DFT results

Task: estimate the LDA result for VWFe₄Al₂ (P4/mmm) (1/1 superlattice).
Answer: maximum atom-resolved spin moment 0.000 μ_B

Task: estimate the PBE+D3 result for a 2D sheet of BiSbSeTe₂ (bilayer, 0° twist, Te atop Sb) (remark: doubtful).
Answer: ionization potential (IP) 4.9 eV

Q: What does PET-OMat-S (machine-learned potential) give for Ru₄Zn₂SnGe (P4/mmm) (2/2 superlattice)?
A: The volume is 15 Å³ per atom.

Task: estimate the rev-vdW-DF2 result for ZrTiS₄ (P3̄m1).
Answer: volume 21 Å³ per atom

Task: estimate the r²SCAN result for CoNiAsP (P3̄m1) (4/4 superlattice).
Answer: volume 13 Å³ per atom

Q: What does PBE+D3(BJ) give for PtPdTe₂Se₂ (P2) (2/2 superlattice)?
A: The volume is 22 Å³ per atom.

Task: estimate the PBE+D3(BJ) result for a sheet of InBiPBr (two layers, turned 180°, Bi over P) (remark: doubtful).
Answer: workfunction 5.0 eV

Task: estimate the PBEsol result for Zn₂Cd₂S₂TeSe (P4̄2₁m) (2/2 superlattice).
Answer: volumetric mass density 5.241 g cm⁻³, ⟨dNN⟩ 2.474 Å, a-axis lattice constant 5.808 Å, c-axis length 11.77 Å, Cd–neighbour distance averaged over the 4 closest atoms 2.610 Å and Zn–neighbour distance averaged over the 4 closest atoms 2.453 Å

Task: estimate the PBEsol result for TiSeTe (P3m1).
Answer: E_form -0.9 eV atom⁻¹

Q: What does PBEsol give for B₂AsSb (R3m)?
A: The volume is 16 Å³ per atom.

Q: What does PBE+D3(BJ) give for a 2D sheet of Ge₂P₂Te?
A: The a-axis lattice constant is 3.607 Å, the ⟨dNN⟩ is 2.428 Å and the thickness t measured between outermost atomic centres is 7.708 Å.

Task: estimate the rev-vdW-DF2 result for WMoSe₂Te₂ (P3m1).
Answer: a-axis lattice constant 3.418 Å, c-axis length 13.53 Å, volumetric mass density 8.405 g cm⁻³, ⟨dNN⟩ 2.613 Å and Te–neighbour distance averaged over the 3 closest atoms 2.726 Å

Task: estimate the PBE result for HfTiH₄ (P4/mmm) (1/1 superlattice) (remark: doubtful: it includes the strain energy of another functional's geometry).
Answer: E_form -0.5 eV atom⁻¹

Task: estimate the SevenNet-0 (machine-learned potential) result for TaNb5C3N3 (P31m) (1 + 1 superlattice).
Answer: θD from elastic constants 493.9 K

Q: What does HSE06 give for a 2D sheet of indium(II) telluride (bilayer, parallel stacking, Te over Te)?
A: The E_vac − E_CBM is 3.7 eV.

Q: What does r2SCAN+D3(BJ) give for a sheet of SnSSe (two layers, turned 180°, Se over Sn) (remark: doubtful)?
A: The ionization potential (IP) is 6.6 eV.

Q: What does PET-OMAD-S (machine-learned potential) give for In2Ga2Sb3P (P-42m) (2 + 2 superlattice)?
A: The E_form is -0.1 eV atom⁻¹.

Q: What does PBEsol give for 4H hexagonal metallic silver?
A: The computed VBM–CBM gap is 0.0 eV.
When Ag (Fm-3m) is measured, the band gap is 0 eV (a metal, no gap).

Task: estimate the PET-MAD-S 1.6 (machine-learned potential) result for silver gallium ditelluride (P3m1).
Answer: volume 31 Å³ per atom
Measurements on AgGaTe2 (I-42d) find a volume of 29.51 Å³/atom (diffraction).

Q: What does r²SCAN give for Ni₄SiGe₃ (Pm)?
A: The E_form is -0.3 eV atom⁻¹.

Q: What does PBE0@PBE give for a 2D sheet of Bi₂Se₂Te (two monolayers stacked with a 180° twist, selenium above bismuth)?
A: The ionization potential (IP) is 6.1 eV.

Task: estimate the MACE-MPA-0 (machine-learned potential) result for potassium hexabromoselenate(IV) (Fm3̄m).
Answer: volume 35 Å³ per atom
In experiments on it, the volume is 30.91 Å³/atom (diffraction).

Task: estimate the r2SCAN+rVV10 result for a 2D sheet of SnBiSbTe₄ (bilayer, 180° twist, Te on top of Te) (remark: doubtful).
Answer: ionization potential (IP) 5.2 eV

Q: What does PBE+D3(BJ) give for a 2D sheet of InGaS₂ (bilayer, parallel stacking, S over S) (remark: doubtful)?
A: The ionization potential (IP) is 6.4 eV.

Task: estimate the PBEsol result for a 2D sheet of zirconium(I) chloride (bilayer, 0° twist, Cl atop Zr) (remark: doubtful).
Answer: density of electronic states g(E) within roughly 0.2 eV on either side of the Fermi level 0.250 states/eV per atom

Task: estimate the RPBE result for HfTiC₂ (P6̄m2) (remark: doubtful: it includes the strain energy of another functional's geometry).
Answer: E_form -0.7 eV atom⁻¹

Task: estimate the r²SCAN result for In₄AlGaAs₄Sb₂ (P3m1) (2/2 superlattice).
Answer: volume 29 Å³ per atom

Task: estimate the PET-OMat-S (machine-learned potential) result for Pb₂SiGeC₄ (P3m1) (1/1 superlattice).
Answer: E_form 1.0 eV atom⁻¹

Q: What does PBE give for lanthanum nickel dicarbide (Amm2)?
A: The volume is 14 Å³ per atom.

Task: estimate the PET-OMat-S (machine-learned potential) result for Mg₃Zn₃SSe₅ (Cm) (1/1 superlattice).
Answer: bulk elastic modulus 51 GPa

Task: estimate the mBJ result for ZrHfO₄ (Cmmm).
Answer: electron effective mass m* 0.95 mₑ

Task: estimate the r2SCAN+rVV10 result for SiGeS₄ (Pccm) (1/1 superlattice).
Answer: computed VBM–CBM gap 2.5 eV